DFT results

| compound | space group | system | theory | remark | result | experiment |
|---|---|---|---|---|---|---|
| Pd2VMg | P4/mmm, no. 123 | - | HISS | - | near-Fermi-level density of states (DOS, window half-width ≈ 0.2 eV) 0.422 states/eV per atom | - |
| Ca2IrRhN2 | Pmmm | - | PET-OMat-S (machine-learned potential) | without LO-TO splitting | highest phonon wavenumber at q = 0 (without LO–TO splitting) 899 1/cm | - |
| BiCd4Na2K2As3 | I4mm, no. 107 | - | LAK | - | average electron effective mass 0.06 m_e | - |
| InB4NAs4 | R3m, no. 160 | under biaxial strain of +2.4% in the (10-10) plane, other dimensions fixed | DFT-PBEsol | without LO-TO splitting | highest phonon wavenumber at q = 0 (without LO–TO splitting) 884 1/cm | - |
| ZnIrNb | P-6m2, no. 187 | - | GAM | - | volume per atom 15.5 Å³ per atom | - |
| Cd2Pb4S3Se3 | C2/m, no. 12 | +2.25% axial strain in the [010] direction | DFT-HSE06 | - | lowest q = 0 optical phonon frequency ν_opt (minus sign if imaginary) -46.59 1/cm | - |
| AlGaCu2S4 | I-42m, no. 121 | - | PET-OMAD-S (machine-learned potential) | - | E_form -0.72 eV per atom | - |
| YAlO2S | P4mm | - | LMBJ | doubtful | mh* (harmonic average over directions) 1.012 m_e | - |
| TaNbW4Mo2 | P-4m2 | - | PET-MAD-S 1.6 (machine-learned potential) | - | incompressibility 199 GPa | - |
| C | R-3m | - | rVV10 | - | volume per atom 9.0 Å³ per atom | C (Fd-3m): volume = 5.67 Å³/atom (323 K, diffraction) |
| Be5STe4 | Imm2, no. 44 | - | SCAN+rVV10 | - | average electron effective mass 0.37 m_e | - |
| GeSi8C | R3m, no. 160 | - | PET-OMat-S (machine-learned potential) | - | lowest q = 0 optical phonon frequency ν_opt (minus sign if imaginary) 68.74 1/cm | - |
| Nb2Hf2CN3 | Pmmm, no. 47 | - | PET-OMAD-S (machine-learned potential) | - | incompressibility 266 GPa | - |
| Y3ScAg6 | Amm2 | - | AM05 | doubtful: it includes the strain energy of another functional's geometry | E_form -0.28 eV per atom | - |
| RbCs3Se2 | P-4m2, no. 115 | - | PET-MAD-S 1.6 (machine-learned potential) | - | incompressibility 13 GPa | - |
| AlGaPbTe4 | P4/nbm, no. 125 | - | DFT-HSE06 | - | density ρ 5.983 g cm⁻³; nearest-neighbor distance averaged over all atoms 2.744 Å; lattice parameter a 8.197 Å; unit-cell edge length c 6.727 Å; ⟨d⟩ from the Te site to its 2 NNs 2.640 Å | - |